Calculated properties

Calculations on TiV6Mn2 (C2/m) with DFT (r2SCAN) yield a lattice constant a of 9.481 Å, a lattice constant b of 2.915 Å, a lattice constant c of 8.948 Å, a density of 6.658 g/cm³, a mean distance to the nearest neighbour of 2.477 Å and a β of the conventional cell of 110.8 °.

Calculations on a substitutional Fe impurity at the Si site in B2 cobalt monosilicide (1 out of 16) with DFT (r2SCAN) yield a lattice constant a of 2.767 Å, a mean distance from the doped site to its 8 nearest neighbours of 2.432 Å and a change in volume per atom of 0.466 %.

With r2SCAN+rVV10, we obtain for trigonal S1 Se1 Sn1 Zn1 (P3m1) a lattice constant a of 3.856 Å, a lattice constant c of 15.89 Å, a density of 4.789 g/cm³, a mean distance to the nearest neighbour of 2.480 Å and a mean spacing of the layers of 7.946 Å.

Calculations on a substitutional Hf impurity at the Zr site (site 2 of 2) in rhombohedral Cr1 Se6 Zr3 (R3̄) (1 out of 9) with DFT (r2SCAN) yield a lattice constant a of 6.495 Å, a lattice constant c of 19.14 Å, a mean distance from the doped site to its 6 nearest neighbours of 2.689 Å and a change in volume per atom of -0.058 %.

Calculations on beta-tellurium(VI) oxide with DFT (r2SCAN) yield a lattice constant a of 4.937 Å and a lattice constant c of 13.06 Å. Measurements on TeO3 (R-3c) find a = 4.901, c = 13.03 Å (powder X-ray diffraction).

With rev-vdW-DF2, we obtain for Co at a substitutional site (site 1 of 2) in graphite (carbon) (P6₃/mmc) (dopant: Co, 3.57%) a lattice constant a of 2.507 Å, a lattice constant c of 6.694 Å, a mean distance from the doped site to its 3 nearest neighbours of 1.676 Å and a change in volume per atom of 4.616 %.

Calculations on a substitutional Au impurity at the Cu site (6-fold site) in rhombohedral Cu3 Ni3 S8 (R3̄m) (1 out of 6) with DFT (r2SCAN) yield a lattice constant a of 6.793 Å, a lattice constant c of 16.82 Å, a mean distance from the doped site to its 6 nearest neighbours of 2.451 Å and a change in volume per atom of 1.980 %.

Calculations on a substitutional Bi impurity at the Si site in monoclinic silicon diphosphate (SiP₂O₇) (P2₁/c) (1 out of 4) with DFT (r2SCAN) yield a lattice constant a of 4.421 Å, a lattice constant b of 7.342 Å, a lattice constant c of 6.443 Å, a mean distance from the doped site to its 6 nearest neighbours of 2.148 Å and a change in volume per atom of 7.895 %.

With hybrid DFT (HSE06), we obtain for As substituting for Al in AgAlO2 (P63/mmc) (25% As) a lattice constant a of 2.948 Å, a lattice constant c of 12.47 Å, a mean distance from the doped site to its 6 nearest neighbours of 2.110 Å and a change in volume per atom of 6.311 %.

With DFT (r2SCAN), we obtain for a substitutional K impurity at the Lu site in scheelite-type lutetium vanadate (I4₁/a) (1 out of 8) a lattice constant a of 5.002 Å, a lattice constant c of 11.14 Å, a mean distance from the doped site to its 8 nearest neighbours of 2.555 Å and a change in volume per atom of 2.720 %.

With DFT (PBEsol), we obtain for a (001) film of Ni5GeAs2 (about 11 Å thick (on the ordered crystal's own axes)) a lattice constant a of 3.581 Å, a lattice constant b of 4.962 Å, a mean distance to the nearest neighbour of 2.363 Å and a height between the outermost atoms of 10.21 Å.

With DFT (PBEsol), we obtain for a substitutional Mn impurity at the Sc site in tetragonal In3 La1 Sc2 (P4/mmm) (1 out of 8) a lattice constant a of 3.557 Å, a lattice constant c of 11.22 Å, a mean distance from the doped site to its 14 nearest neighbours of 3.205 Å and a change in volume per atom of -1.665 %.

With DFT (r2SCAN), we obtain for tetragonal Au5 Ca8 Pd1 (I4̄) a lattice constant a of 9.019 Å and a lattice constant c of 9.066 Å.

With DFT (r2SCAN), we obtain for tetragonal La3 N3 O4 Si2 (I4̄m2) a lattice constant a of 3.661 Å and a lattice constant c of 21.29 Å.

With hybrid DFT (HSE06), we obtain for As substituting for Se in a sheet of HgTeSe2 (1 in 24) a lattice constant a of 4.049 Å, a lattice constant b of 6.773 Å, a height between the outermost atoms of 3.441 Å, a mean distance from the doped site to its nearest neighbour of 2.523 Å and a change in area per atom of 1.957 %.

With r2SCAN+D3(BJ), we obtain for rhombohedral Mo2 Nb2 O11 (R3̄m) a lattice constant a of 5.644 Å and a lattice constant c of 25.09 Å.

Calculations on a substitutional Pb impurity at the As site (5-fold site) in orthorhombic As3 La2 Pd4 Te1 (C222) (1 out of 9) with DFT (PBEsol) yield a lattice constant a of 6.498 Å, a lattice constant b of 6.407 Å, a lattice constant c of 9.846 Å, a mean distance from the doped site to its 5 nearest neighbours of 2.782 Å and a change in volume per atom of 1.962 %.

With DFT (r2SCAN), we obtain for tetragonal Al3 Ni2 Ta1 (P4/mmm) a lattice constant a of 2.864 Å, a lattice constant c of 9.720 Å, a density of 7.901 g/cm³, a mean distance to the nearest neighbour of 2.534 Å and a mean distance from Al to its 4 nearest neighbours of 2.472 Å.

With DFT (r2SCAN), we obtain for Na substituting for Cu in 2H-YCuO2 (P63/mmc) (1 in 8) a lattice constant a of 3.519 Å, a lattice constant c of 11.53 Å, a mean distance from the doped site to its 2 nearest neighbours of 2.077 Å and a change in volume per atom of 0.923 %.

Calculations on FePd3 (P63/mmc) with DFT (PBEsol) yield a lattice constant a of 5.438 Å and a lattice constant c of 4.376 Å.

With DFT (r2SCAN), we obtain for rhombohedral In4 Pt3 (R3̄m) a lattice constant a of 4.214 Å and a lattice constant c of 28.79 Å.

Calculations on a substitutional Mo impurity at the Si site in monoclinic silicon(IV) sulfide (SiS₂) (P2₁/c) (1 out of 12) with r2SCAN+D3(BJ) yield a lattice constant a of 6.230 Å, a lattice constant b of 7.783 Å, a lattice constant c of 5.906 Å, a mean distance from the doped site to its 4 nearest neighbours of 2.297 Å and a change in volume per atom of 1.175 %.

Calculations on TiAlN2 (I-42d) with DFT (r2SCAN) yield a lattice constant a of 4.517 Å and a lattice constant c of 8.858 Å.

With DFT (PBEsol), we obtain for a substitutional Sn impurity at the Sb site (5-fold site) in orthorhombic Bi1 Rh4 Sb3 Sr2 (C222) (1 out of 9) a lattice constant a of 6.425 Å, a lattice constant b of 6.485 Å, a lattice constant c of 10.62 Å, a mean distance from the doped site to its 5 nearest neighbours of 2.658 Å and a change in volume per atom of 0.179 %.

Calculations on a substitutional W impurity at the Ge site in chalcopyrite cadmium germanium diarsenide (1 out of 8) with DFT (r2SCAN) yield a lattice constant a of 5.987 Å, a lattice constant c of 11.34 Å, a mean distance from the doped site to its 4 nearest neighbours of 2.438 Å and a change in volume per atom of 0.408 %.

Calculations on a substitutional Sb impurity at the Po site (next to 2 La and 4 Y) in cubic La1 Po4 Y3 (Pm3̄m) (1 out of 16) with DFT (r2SCAN) yield a lattice constant a of 6.421 Å, a mean distance from the doped site to its 6 nearest neighbours of 3.047 Å and a change in volume per atom of -0.186 %.

With DFT (r2SCAN), we obtain for a substitutional Cd impurity at the Zn site in tetragonal Ba3 Mg2 Zn1 (P4/mmm) (1 out of 4) a lattice constant a of 4.216 Å, a lattice constant c of 13.29 Å, a mean distance from the doped site to its 8 nearest neighbours of 3.621 Å and a change in volume per atom of 1.028 %.

With DFT (PBEsol), we obtain for orthorhombic Cu1 La1 O3 (Ama2) a lattice constant a of 5.399 Å, a lattice constant b of 12.65 Å and a lattice constant c of 3.990 Å.

With DFT (r2SCAN), we obtain for a substitutional Zn impurity at the Al site in trigonal Al1 B4 In1 N6 (P3m1) (1 out of 4) a lattice constant a of 2.786 Å, a lattice constant c of 14.32 Å, a mean distance from the doped site to its 4 nearest neighbours of 1.894 Å and a change in volume per atom of -0.325 %.

With DFT (r2SCAN), we obtain for In3PAs2 (Cm) a lattice constant a of 15.83 Å, a lattice constant b of 4.265 Å and a lattice constant c of 10.18 Å.

Calculations on CrPd5P (P4/mmm) with DFT (PBEsol) yield a lattice constant a of 3.872 Å and a lattice constant c of 6.748 Å.

With DFT (r2SCAN), we obtain for tetragonal Nb1 Pd14 Sc1 (P4/mmm) a lattice constant a of 5.577 Å and a lattice constant c of 7.828 Å.